Calculated properties

LiBa2AlGe2 (Ibam); r²SCAN+rVV10, Reuss's bound at 300 K; Reuss bulk modulus at 300 K by r2SCAN 32.7 GPa
triclinic Ge1 Si7 Zr8 (P-1); r²SCAN, Reuss's bound at 300 K; Reuss bulk modulus at 300 K by r2SCAN 141.6 GPa
α-titanium aluminum carbide 312; r²SCAN, Reuss's bound at 300 K; Reuss bulk modulus at 300 K by r2SCAN 160.9 GPa [experimental value: bulk modulus 165 GPa (sound velocities)]
Fe2P-type Pd2Ge; r²SCAN, Reuss's bound at 300 K; Reuss bulk modulus at 300 K by r2SCAN 154.3 GPa
hexagonal Al1 B8 Hf3 (P6/mmm); r²SCAN, Reuss's bound at 300 K; Reuss bulk modulus at 300 K by r2SCAN 222.9 GPa
tetragonal Ge4 Ni15 Pt1 (P4/mmm); r²SCAN, Reuss's bound at 300 K; Reuss bulk modulus at 300 K by r2SCAN 200.6 GPa
monoclinic C2 Nb2 Ti1 (C2/c); r²SCAN, Reuss's bound at 300 K; Reuss bulk modulus at 300 K by r2SCAN 204.5 GPa
two-layer pseudowollastonite (calcium metasilicate); r²SCAN, Reuss's bound at 300 K; Reuss bulk modulus at 300 K by r2SCAN 81.8 GPa [experimental value: bulk modulus 81 GPa (single crystal, single-crystal XRD in diamond anvil cell to 10 GPa)]